Calculated properties

formula, space group, measured, theory, calculated band gap [eV]
LiBiTeO₆, #146, -, HSE06, 2.8
CsRbLi₂O₂, #12, -, HSE06, 3.8
Na₃AlBr₆, #5, -, HSE06, 4.8
AcIrInSn₂, #129, -, r2SCAN, 0.0
Zn₂GaSe₃Br, #6, -, HSE06, 2.4
Na₃BiS₄, #194, -, HSE06, 1.1
LiInW₂O₈, #15, -, HSE06, 4.6
Sr₃GeO₅, #130, -, HSE06, 4.6
Sr₂GaTaO₆, #87, -, GW (G0W0 from r2SCAN), 6.3
GdNbB₄, #191, -, r2SCAN, 0.0
CsScO₂, #194, -, DD-r2SCANH with spin-orbit coupling, 4.8
NaCdPO₄, #43, -, r2SCAN+rVV10, 2.6
Cs₃ScICl₅, #9, -, HSE06, 4.8
CuBe₂O₂F, #36, -, DD-r2SCANH with spin-orbit coupling, 3.9
AgZnF₅, #2, -, r2SCAN+rVV10, 0.8
SrCu₂(BO₃)₂, #140, -, r2SCAN, 1.5
BaAuGe, #194, -, PBE, 0.0
Zr3Mn3SiAs2, P-62m, -, r2SCAN, 0.0
Cd₂OF₂, #164, -, HSE06, 2.3
RbNa₂Ag₃Sb₂, #166, -, HSE06, 1.0
KLaTe2, R-3m, -, r2SCAN+rVV10, 1.9
Rb2Si3B2O10, I212121, -, r2SCAN, 5.6
Mg₂Zr, #129, -, r2SCAN, 0.0
In₂TiO₅, #62, -, r2SCANh, 3.6
Cs₂HfS₃, #63, -, HSE06, 3.0
BaGeCl4, P21, -, vdW-DF-cx, 3.6
Rb₂Li₃GaO₄, #72, -, HSE06, 5.3
BaLa₂In₃, #123, -, PBE, 0.0
Be₄P₆N₁₂S, #217, -, HSE06, 5.8
TlBO₃, #63, -, HSE06, 2.1
TlInBr₄Cl₂, #5, -, HSE06, 2.7
La₂ZnTiO₆, #148, "La2ZnTiO6 (P21/c): band gap = 3.9 eV (powder, diffuse reflectance)", HSE06, 4.8